Task: estimate the hybrid DFT (HSE06) result for orthorhombic CsGaO₂ (Cmce, orthorhombic).
Answer: calculated E_gap 4.76 eV

Q: What does DFT (r2SCAN) give for orthorhombic LiPbOBr (Pnma, orthorhombic)?
A: The calculated E_gap is 2.91 eV.

Q: What does DFT (r2SCAN) give for orthorhombic Sr₅CuF₁₂ (Amm2, orthorhombic)?
A: The net magnetic moment μ is 0.00 μB/atom.

Task: estimate the hybrid DFT (HSE06) result for orthorhombic K₂Li₂GeS₄ (C222, orthorhombic).
Answer: calculated E_g^dir 3.45 eV, D_calc 2.37 g/cm³ and decomposition energy ΔE_d (compound minus competing phases) 28 meV atom⁻¹

Q: What does DFT (r2SCAN) give for orthorhombic Li₂CrO₄ (Cmcm, orthorhombic)?
A: The net magnetic moment μ is 0.00 μB/atom.

Task: estimate the DFT (r2SCAN) result for tetragonal MnCoGa₂ (I4/mmm, tetragonal).
Answer: maximum local moment m_max 3.50 μB, magnetic polarization J 0.00 T, absolute spin polarisation at the Fermi level 0.0 % and ferromagnetic stabilization energy relative to the lowest competing magnetic order -82 meV per magnetic atom
Experimentally, MnCoGa2 (Fm-3m) has a saturation moment per atom of 0.335 μB (5 K, magnetometry).

Q: What does r2SCAN+U give for rhombohedral LiLa₂FeO₆ (R3̄, rhombohedral)?
A: The atomic volume is 11.3 Å3/atom.

Q: What does DFT (r2SCAN) give for hexagonal LiSrSb (P6₃/mmc, hexagonal)?
A: The net magnetic moment μ is 0.00 μB/atom.